First-principles data

ScPOTeSe2 [#1] by r2SCAN meta-GGA (remark: doubtful) → low-frequency dielectric constant 12
In2GaAs2Bi [Cm] by AM05 → mean density of states in a window of roughly ±0.2 eV centred on E_F 0.049 states/eV per atom
ordered In0.5Al0.25Ga0.25Te [#8] by HSE06 hybrid DFT → calculated E_g 0.9 eV
Si4C3Ge [#215], (001)-plane biaxial strain: +1.5% by DFT-LDA → elastic strain energy 5.344 meV/atom, avg. in-plane stress (+ = tension) 4.610 GPa
ordered Zn0.2Hg0.8S0.2Se0.2Te0.6 [#8] by r2SCAN meta-GGA → Hg-site bond length averaged over the 4 nearest neighbours 2.770 Å
PtCuW2 [#123] by PET-MAD-S 1.6 (machine-learned potential) → polycrystalline shear modulus in the Voigt-Reuss-Hill approximation 67.62 GPa, modulus of elasticity (Hill average) 185.8 GPa, second-order elastic constant C11 291.3 GPa, second-order elastic constant C12 273.1 GPa, second-order elastic constant C13 172.1 GPa, second-order elastic constant C33 399.4 GPa
AlGaBAs3 [#156] by r2SCAN meta-GGA → wavenumber of the lowest-lying optical phonon at the Brillouin zone centre (negative if imaginary) 65.21 cm-1, lattice thermal conductivity at 300 K, averaged over x, y and z 28.03 W/mK, κ_ph(300 K) perpendicular to the c axis 30.12 W/mK, mean κ_lat of the monoisotopic crystal at T = 300 K 28.47 W/mK
PdCaN [#131] by HSE06 hybrid DFT → mean atomic volume 17 A^3/atom
Al2CuLiSe4 [#121] by HSE06 hybrid DFT → calculated lowest direct bandgap 2.555 eV
CuZr2As4 [#115], (001)-plane biaxial strain: -0.75% by MACE-MPA-0 (machine-learned potential) (remark: without LO-TO splitting) → top zone-centre optical mode 219 cm-1
ZnCu3Sc2 [#164] by HSE06 hybrid DFT → ΔH_f -0.2 eV atom⁻¹
Ag2Al [#139] by HISS → mean atomic volume 17 A^3/atom
scandium monosilicide [#62] by MACE-MPA-0 (machine-learned potential) → mean atomic volume 18 A^3/atom
ordered GaP0.25As0.75 [#6] by r2SCAN+D3(BJ) → calculated E_g 1.2 eV; vs observed: GaP0.25As0.75 (alloy, F-43m): band gap = 1.72 eV (film, photoluminescence)
ZrRb2ClI3Br2 [#8] by B3PW91 → mean atomic volume 43 A^3/atom
Al4PtCuIr2 [#21] by HSE06 hybrid DFT → aggregate compressional wave velocity V_P 5.438 km/s, aggregate shear-wave velocity V_S 2.958 km/s, Debye temperature from elastic constants 410.5 K
ordered Cd0.375Zn0.625S0.75Se0.25 [#156] by MACE-MPA-0 (machine-learned potential) → wavenumber of the lowest-lying optical phonon at the Brillouin zone centre (negative if imaginary) 19.18 cm-1
TaIrSi [F-43m], -4.5% uniaxial strain along [111], other dimensions held by HSE06 hybrid DFT → calculated lowest direct bandgap 2.012 eV, elastic strain energy 47.36 meV/atom, longitudinal stress in uniaxial tension (+) or compression (−) -20.29 GPa
ordered In0.2Ga0.8As [#160] by r2SCAN+SOC → harmonic average of the effective mass of holes over crystal directions 0.087 m₀
CuLaBaS2Se [#63] by DFT (PBEsol) → mean atomic volume 26 A^3/atom
CoNi3Al2 [P2/m] by r2SCAN meta-GGA → mean density of states in a window of roughly ±0.2 eV centred on E_F 0.519 states/eV per atom, spin polarisation in the vicinity of the Fermi level -24.52 %, maximum local spin moment 1.881 μB
Ni2ScCaAs2 [#164] by vdW-DF-C09 → mean density of states in a window of roughly ±0.2 eV centred on E_F 0.680 states/eV per atom
MgPd5 [#65] by r2SCAN meta-GGA → ΔH_f -0.3 eV atom⁻¹
titanium monoselenide [#194], +1% [0001] uniaxial strain by HSE06 hybrid DFT → wavenumber of the lowest-lying optical phonon at the Brillouin zone centre (negative if imaginary) 175.5 cm-1